Calculated properties

Sr6AsN in No. 12, -1% axial strain in the [100] direction
functional: PBEsol
remark: without LO-TO splitting
highest phonon wavenumber at q = 0 (without LO–TO splitting): 273 cm-1

PbCs2ClBr5 in No. 107
functional: HSE06
remark: without LO-TO splitting
highest phonon wavenumber at q = 0 (without LO–TO splitting): 240 cm-1

Ga3In3As4P2 in No. 156
functional: PBEsol
remark: without LO-TO splitting
highest phonon wavenumber at q = 0 (without LO–TO splitting): 347 cm-1

TaSn2Se4Te2 in No. 12, (001) plane strained biaxially by -0.5%
functional: rVV10
remark: without LO-TO splitting
highest phonon wavenumber at q = 0 (without LO–TO splitting): 193 cm-1

HgCd3Te4 in No. 160, +2.25% axial strain in the [1-100] direction
functional: Stillinger-Weber (force field)
remark: without LO-TO splitting
highest phonon wavenumber at q = 0 (without LO–TO splitting): 201 cm-1

WTiGe2Si2 in No. 5
functional: PBEsol
remark: without LO-TO splitting
highest phonon wavenumber at q = 0 (without LO–TO splitting): 405 cm-1

PdKRbC2 in No. 156
functional: HSE06
remark: without LO-TO splitting
highest phonon wavenumber at q = 0 (without LO–TO splitting): 1913 cm-1
experiment: PdKRbC2 (alloy, P-3m1): highest zone-centre phonon 1842 cm⁻¹ (Raman)

beta-Y2Si2O7 in No. 12, (001) plane strained biaxially by -1%
functional: r²SCAN
remark: without LO-TO splitting
highest phonon wavenumber at q = 0 (without LO–TO splitting): 1098 cm-1

Ir3Ti2La in No. 123
functional: SevenNet-l3i5 (machine-learned potential)
remark: without LO-TO splitting
highest phonon wavenumber at q = 0 (without LO–TO splitting): 265 cm-1

CuLiC2 in No. 123
functional: r²SCAN
remark: without LO-TO splitting
highest phonon wavenumber at q = 0 (without LO–TO splitting): 2016 cm-1

Cd2Ge2AsP3 in No. 5, -2% axial strain in the [100] direction
functional: PBEsol
remark: without LO-TO splitting
highest phonon wavenumber at q = 0 (without LO–TO splitting): 378 cm-1

WZnAl2 in I-4m2, -1% biaxial strain in the (001) plane
functional: SOGGA
remark: without LO-TO splitting
highest phonon wavenumber at q = 0 (without LO–TO splitting): 384 cm-1

TiRh2 in Cmmm, +1% biaxial strain in the (001) plane, other dimensions held
functional: PET-OMAD-S (machine-learned potential)
remark: without LO-TO splitting
highest phonon wavenumber at q = 0 (without LO–TO splitting): 269 cm-1

CoK2F2Br2 in No. 12, (001) plane strained biaxially by -1%
functional: PBEsol
remark: doubtful: the cell isn't fully relaxed; without LO-TO splitting
highest phonon wavenumber at q = 0 (without LO–TO splitting): 465 cm-1

MgIrGa in I4mm, +2% biaxial strain in the (001) plane
functional: HSE06
remark: without LO-TO splitting
highest phonon wavenumber at q = 0 (without LO–TO splitting): 330 cm-1

B-V2O5
functional: PBEsol
remark: without LO-TO splitting
highest phonon wavenumber at q = 0 (without LO–TO splitting): 944 cm-1
experiment: V2O5 (layered V2O5 (PDF 41-1426), Pmmn): highest zone-centre phonon 996 cm⁻¹ (powder, operando Raman spectroscopy)

CdAg2SiSSe3 in No. 8
functional: PET-OMat-S (machine-learned potential)
remark: without LO-TO splitting
highest phonon wavenumber at q = 0 (without LO–TO splitting): 446 cm-1

AlHf2Si2 in No. 71, (010) plane strained biaxially by +0.8%
functional: r²SCAN
remark: without LO-TO splitting
highest phonon wavenumber at q = 0 (without LO–TO splitting): 457 cm-1

Ag2CsCl3 in No. 71
functional: PBEsol
remark: without LO-TO splitting
highest phonon wavenumber at q = 0 (without LO–TO splitting): 233 cm-1

NaRuF6 in R-3, -0.5% biaxial strain in the (0001) plane
functional: PET-OMat-S (machine-learned potential)
remark: doubtful: it relaxed to a cell whose proportions differ from the given one's by over 8%; without LO-TO splitting
highest phonon wavenumber at q = 0 (without LO–TO splitting): 633 cm-1

Ag2CaGe2 in No. 139, +2% axial strain in the [110] direction
functional: PET-MAD-S 1.6 (machine-learned potential)
remark: without LO-TO splitting
highest phonon wavenumber at q = 0 (without LO–TO splitting): 263 cm-1

In2CuAsS2 in No. 119
functional: PBEsol
remark: without LO-TO splitting
highest phonon wavenumber at q = 0 (without LO–TO splitting): 302 cm-1

CrSi2-type TaGe2, under 20 GPa
functional: HSE06
remark: without LO-TO splitting
highest phonon wavenumber at q = 0 (without LO–TO splitting): 294 cm-1

In2S in No. 63
functional: PET-OMat-S (machine-learned potential)
remark: without LO-TO splitting
highest phonon wavenumber at q = 0 (without LO–TO splitting): 137 cm-1

SnPb4S4Se in No. 166, (0001) plane strained biaxially by -1%
functional: r²SCAN
remark: without LO-TO splitting
highest phonon wavenumber at q = 0 (without LO–TO splitting): 235 cm-1

V4W2ZrHfGe4 in No. 107
functional: HSE06
remark: without LO-TO splitting
highest phonon wavenumber at q = 0 (without LO–TO splitting): 348 cm-1

RuAl2 in I4/mmm, -0.75% uniaxial strain along [110]
functional: PBEsol
remark: without LO-TO splitting
highest phonon wavenumber at q = 0 (without LO–TO splitting): 450 cm-1

CuCo3Ta2 in No. 166, [0001]–[1-100] shear strain: +4.5%
functional: CHGNet 0.3.0 (machine-learned potential)
remark: without LO-TO splitting
highest phonon wavenumber at q = 0 (without LO–TO splitting): 288 cm-1

monoclinic wolframite-type WCuO4
functional: PBEsol
remark: not the ground state; without LO-TO splitting
highest phonon wavenumber at q = 0 (without LO–TO splitting): 866 cm-1
experiment: WCuO4 (P-1): highest zone-centre phonon 906 cm⁻¹ (single crystal, Raman scattering)

Mg4Rh4PbSi3 in I4mm
functional: PBEsol
remark: without LO-TO splitting
highest phonon wavenumber at q = 0 (without LO–TO splitting): 362 cm-1

Al4LiIr5 in No. 123
functional: PBEsol
remark: without LO-TO splitting
highest phonon wavenumber at q = 0 (without LO–TO splitting): 530 cm-1

GaZn2LiO4 in No. 121
functional: HSE06
remark: without LO-TO splitting
highest phonon wavenumber at q = 0 (without LO–TO splitting): 659 cm-1